* orthorhombic Al₃PN₂(110) [No. 36], t_film = 15.1 Å: DFT-PBE specific surface energy 1.20 J/m^2
* 2H-AlP, Mg dopant on an Al site, on 1 of 18 sublattice sites: DFT (LDA) calculated max. energy gap near E_F 1.812 eV, calculated gap between the highest occupied and lowest unoccupied levels 0.000 eV; vs observed: undoped AlP (F-43m): band gap = 2.45 eV (300 K, indirect absorption edge)
* monoclinic Ti₃SeS₂(010) [No. 8], t_film = 6.5 Å: RPBE E_vac − E_CBM 3.38 eV
* monoclinic CsLiH₄SO₅ [No. 8], neutral O monovacancy (site 1 of 4), relative to the pure elements, supercell of 24 atoms: DFT-r2SCAN (remark: doubtful: it includes the strain energy of another functional's geometry) formation energy 3.71 eV
* monoclinic GeSi₂N₄ [No. 6]: HSE06@PBE calculated max. energy gap near E_F 5.280 eV, calculated gap between the highest occupied and lowest unoccupied levels 5.280 eV
* TaNbC2 [P1], Mo substituting for Nb (site 2 of 3), 1 in 6: DFT-PBEsol substitutional energy 1.42 eV
* Ag2CuSn [Pmn21], (100) surface, 4.6 Å film: DFT-PBEsol vacuum work function 4.55 eV
* orthorhombic CoNiF₄ [No. 65]: CHGNet 0.3.0 (machine-learned potential) isotropic shear modulus μ (Hill approximation) 22.37 GPa, VRH Young's modulus 60.52 GPa, polycrystalline Poisson's ratio ν (Hill average) 0.353, polycrystalline longitudinal elastic wave velocity v_l 4.662 km/s, transverse elastic wave velocity in the polycrystal 2.224 km/s, elastic Debye temperature θ_D 326.7 K
* rhombohedral GdEuO₂ [No. 160]: MACE-MPA-0 (machine-learned potential) bulk modulus B_0 75 GPa
* orthorhombic Cd₄S₃Te [No. 38]: HSE06@PBE calculated bandgap 0.94 eV
* SrB6 [Pm-3m], (110) surface, 8.9 Å film: PBEsol+D3 vacuum work function 4.86 eV; vs observed: SrB6 (Pm-3m): work function = 2.67 eV (thermionic emission)
* monoclinic AlIn₂GaTe₂Se₂ [No. 5]: MACE-MPA-0 (machine-learned potential) average volume per atom 31.3 Å³ per atom
* MoCrAl [I4mm]: SevenNet-l3i5 (machine-learned potential) bulk modulus B_0 171 GPa
* monoclinic GeSi₅ [No. 8]: DFT-r2SCAN lattice parameter along the a axis 10.79 Å, b-axis length 3.854 Å, c-axis length 12.72 Å, angle β between the conventional lattice vectors a and c 90.62 deg
* rhombohedral HfTiC₂ [No. 166]: revPBE electronic DOS in a window of about ±0.4 eV centered on the Fermi energy 0.152 states/eV per atom
* ZrSn2S3Se3 [Cm], sheet, 1 layer: r2SCAN+D3(BJ) calculated minimum direct band gap 1.196 eV
* PdTe2 [P-3m1], (10-10) surface, 14.2 Å film: DFT (LDA) vacuum work function 4.99 eV
* D019 Fe3Ga [P63/mmc], (0001) surface, 6.2 Å film: DFT-PBEsol vacuum work function 4.99 eV
* Zr2Co2PSb [R3m], neutral Co vacancy (next to 1 P, 3 Sb and 4 Zr), 24-atom cell, from the pure elements: PET-OMat-S (machine-learned potential) formation energy 1.24 eV
* corundum V₂O₃(0001) [No. 167], t_film = 7.1 Å: RPBE (remark: doubtful: it includes the strain energy of another functional's geometry) specific surface energy 1.31 J/m^2
* trigonal SnSi₃C₄(112̄0) [No. 156], t_film = 8.0 Å: DFT-HSE06 calculated bandgap 1.28 eV
* MnBi2Te4, neutral Bi-on-Te antisite (next to 3 Mn) in a sheet, under +0.8% of biaxial strain in its plane, 28-atom cell, from the pure elements: WC (remark: doubtful: it includes the strain energy of another functional's geometry) formation energy 1.15 eV
* rhombohedral TiAlGa₂O₆ [No. 146]: optB88-vdW (remark: doubtful: it includes the strain energy of another functional's geometry) formation energy referenced to the R3 phases of TiAl₃O₆ and TiGa₃O₆ 4.501 meV/atom
* CaMg2Bi2 [P-3m1], (11-20) surface, 4.8 Å film: DFT (LDA) (remark: doubtful: it includes the strain energy of another functional's geometry) specific surface energy 0.59 J/m^2